DFT results

Formula	Space group	System	Theory	Remark	V/N [Å³ per atom]	expt.
Sc2GeO5	C2/c, #15	uniaxial [010] strain of +2%	rigid-ion Morse (force field)	-	12.8	unstrained Sc2GeO5 (C2/c): volume 12.69 Å³/atom (diffraction)
CdZnO2	P3m1	-	MACE-MPA-0 (machine-learned potential)	-	14.6	-
Mg2ScMoO6	C2/m, #12	-	SevenNet-0 (machine-learned potential)	-	11.5	-
Co2NiAl	Fm-3m, #225	uniaxial [111] strain of +1.6%	SCAN	-	11.0	-
Ta3Ni4	I4/mmm, #139	-	DFT-PBEsol	-	13.5	-
C18H4Cl4As4S4	P-1, #2	under an applied pressure of 2 GPa	SCAN+rVV10	-	14.1	-
Sc2CoPb	P4/mmm, #123	-	DFT (LDA)	-	18.5	-
Ba2NiCuAs2	P-6m2, #187	-	DFT (LDA)	-	22.8	-
Sr2Mn4Si3Ge	Amm2	at 4 GPa	DFT (r2SCAN)	doubtful: the run may have ended in a false, metastable or unconverged electronic or spin state	17.4	-
NaLiRaSnSe4	I-4, #82	biaxial ε∥ = -1.6%, (001) plane	DFT-PBEsol	-	28.0	-
MgAsF5	Immm, #71	-	AM05	-	13.2	-
Pt3MoTeSe7	P3m1, #156	under an applied pressure of 1 GPa	rev-vdW-DF2	-	21.1	-
SiC2N4	Pn-3m, #224	biaxial ε∥ = +2%, (001) plane	vdW-DF2	-	21.2	-
C6F4Cl2	P21/c, #14	-	PET-MAD-S 1.6+D3(BJ) (machine-learned potential)	-	15.2	-
MgHgS2	P3m1, #156	-	DFT (LDA)	-	23.6	-
TaAs	I41md, #109	uniaxial [100] strain of -2%	HISS	-	17.0	-